First-principles data

We ran r2SCAN meta-GGA on MnCo6Ir2 [P-31m] and found that its mean atomic volume is 12.1 Å³/atom. We ran DFT (PBEsol) on tetragonal Pt3NbTi [I4mm] and found that its mean atomic volume is 15.3 Å³/atom. When tetragonal AlPd4Ca [I4/mmm] is calculated with r2SCAN meta-GGA, the mean atomic volume is 16.2 Å³/atom. We ran r2SCAN meta-GGA on triclinic Lu4NaSi8PON16 [P1] and found that its mean atomic volume is 12.0 Å³/atom. When monoclinic Zn2KCsO3 [Cm] is calculated with HSE06 hybrid DFT, the mean atomic volume is 17.3 Å³/atom. We ran HSE06+D3 on zinc telluride and found that its mean atomic volume is 27.6 Å³/atom. As measured, it has a volume of 28.22 Å³/atom (diffraction). When monoclinic V13S24 [C2/m] is calculated with r2SCAN meta-GGA, the mean atomic volume is 18.0 Å³/atom. We ran r2SCAN meta-GGA on rock-salt erbium antimonide and found that its mean atomic volume is 28.9 Å³/atom. As measured, it has a volume of 28.46 Å³/atom (diffraction). We ran r2SCAN meta-GGA on BaYCuSe3 [Pnma] and found that its mean atomic volume is 26.9 Å³/atom. We ran HSE06 hybrid DFT on NiZrW3O12 [R-3] and found that its mean atomic volume is 18.8 Å³/atom. When hexagonal Pt3MgB2 [P6222] is calculated with r2SCAN meta-GGA, the mean atomic volume is 13.0 Å³/atom. When zinc(II) selenide is calculated with r2SCAN+rVV10, the mean atomic volume is 22.4 Å³/atom. When ZnSe (F-43m) is measured, the volume is 22.76 Å³/atom (diffraction).